Formula & Symmetry & System & Method & Remark & Result & experimental value \\
\hline
In$_{3}$AuSn & #8 & at the lattice parameters of In$_{3}$CuSn & PBEsol & - & mean nearest-neighbour distance 2.909 angstrom; mean bond length between the Au site and its 6 nearest neighbours 2.814 angstrom & - \\
ZnWO4 & F-43m & - & revPBE & doubtful: it includes the strain energy of another functional's geometry & formation energy per atom -1.9 eV/atom & ZnWO4 (P2/c): formation enthalpy -1235 kJ/mol (298 K) \\
CdMg4S5 & R3m & - & BLYP & - & formation energy per atom -1.4 eV/atom & - \\
3R-tantalum(IV) sulfide & #160 & - & r2SCAN+D3(BJ) & - & density of electronic states g(E) within roughly 0.2 eV on either side of the Fermi level 0.746 states/eV per atom; mean Fermi speed 2.698 10⁵ m/s & - \\
Ga$_{4}$Bi$_{3}$P & #215 & - & CHGNet 0.3.0 (machine-learned potential) & - & cell volume per atom 29 Å^3/atom & - \\
TiYSc2O6 & R32 & at 5 GPa & PBE & - & net magnetic moment μ 0.1 μ_B/atom & - \\
AgBi3 & Pm-3m & - & MACE-MPA-0 (machine-learned potential) & - & formation energy per atom 0.1 eV/atom & - \\
ScInN$_{2}$ & #33 & - & r2SCAN & doubtful: it includes the strain energy of another functional's geometry & E − E(R-3m) 34.29 meV atom⁻¹ & - \\
manganese gallium nitride & #221 & - & PET-OMat-S (machine-learned potential) & - & cell volume per atom 11 Å^3/atom & volume 11.85 Å³/atom (diffraction) \\
Ga$_{2}$PAs & #156 & - & LDA & - & elastic tensor component C$_{13}$ 38.41 GPa; elastic tensor component C$_{33}$ 169.2 GPa; elastic tensor component C$_{44}$ 44.90 GPa; Poisson's ratio from the Hill-averaged bulk and shear moduli 0.243; empirical Vickers hardness estimate 7.664 GPa; longitudinal acoustic velocity (polycrystalline average) 5.521 km/s & - \\
L11 CuPt & #166 & at the lattice parameters of NiPt & LDA & - & mean Fermi speed 7.750 10⁵ m/s & - \\
MoAsBr & #160 & - & PBE+D3(BJ) & - & directionally averaged hole effective mass (harmonic mean) 1.153 m0; G$_{H}$ 38.59 GPa; Young's modulus (Voigt–Reuss–Hill average) 94.41 GPa; elastic tensor component C$_{11}$ 161.5 GPa; elastic tensor component C$_{12}$ 36.30 GPa & - \\